GW (G0W0@PBE) run on stishovite (silica) (space group P4_2/mnm) finished: calculated band gap E_g = 7.77 eV [measured: optical gap = 8.75 eV (single crystal, 290 K, optical absorption threshold)]
PBE+D3 run on TlBPAs (space group R3m) finished: calculated band gap E_g = 0.00 eV
GW (G0W0@PBE) run on LiInO2 (space group P-6m2), at 4 GPa, started as P3m1 finished: calculated band gap E_g = 1.57 eV [measured: LiInO2 (tetragonal, I41/amd) at ambient pressure: band gap = 4.0 eV (powder, UV-vis diffuse reflectance)]
GGA-PBE run on B1 beryllium oxide finished: calculated band gap E_g = 8.31 eV [measured: BeO (P63mc): band gap = 10.6 eV]